Calculated properties

Mn₆GaSn [P6̄m2, #187], spins ferromagnetic by DFT-PBEsol (remark: doubtful) -> magnetic moment 1.08 μB per atom
FeB₂N₃ [R32, #155], spins ferromagnetic by DFT-PBEsol -> magnetic moment 0.16 μB per atom
copper cobalt tin selenide [C2, #5] by DFT-PBEsol -> magnetic moment 0.00 μB per atom
CuZn3O4 [Imm2] by DFT-PBEsol -> magnetic moment 0.12 μB per atom
FeInO₃ [R32, #155], at 4 GPa by DFT-r2SCAN -> magnetic moment 0.00 μB per atom
CrMn3P4O16 [Pm] by PBE+U -> magnetic moment 0.62 μB per atom
MoFeCu₂ [Pmmm, #47] by DFT-PBEsol -> magnetic moment 0.00 μB per atom
alpha-lithium ferrophosphate by rSCAN -> magnetic moment 0.57 μB per atom; vs lab value: saturation moment per atom 0.6286 μB (orthorhombic olivine, single crystal, in a saturating field, 5 K, pulsed-field magnetization)
chromium orthoniobate [Cmcm, #63] by DFT-r2SCAN (remark: not the ground state) -> magnetic moment 0.50 μB per atom
Mn₂PCl [R3̄m, #166], at 4.5 GPa by PBE+U -> magnetic moment 0.00 μB per atom
V₆O₇F₅ [Amm2, #38], Amm2 order with 60% unlike pairs by DFT-HSE06 -> magnetic moment 0.61 μB per atom
YCoSi [Pnma, #62] by DFT-PBE -> magnetic moment 0.00 μB per atom
K2AgNiF6 [Fm-3m] by PBE+U -> magnetic moment 0.10 μB per atom
MnZn₃ [Pm3̄m, #221] by LDA+SOC (remark: not the ground state) -> magnetic moment 0.52 μB per atom
Pd2CoNi [P-6m2], on the lattice of Fe2CoNi by SCAN -> magnetic moment 0.81 μB per atom
RbS₂VO₇ [P1, #1] by PBE+U -> magnetic moment 0.18 μB per atom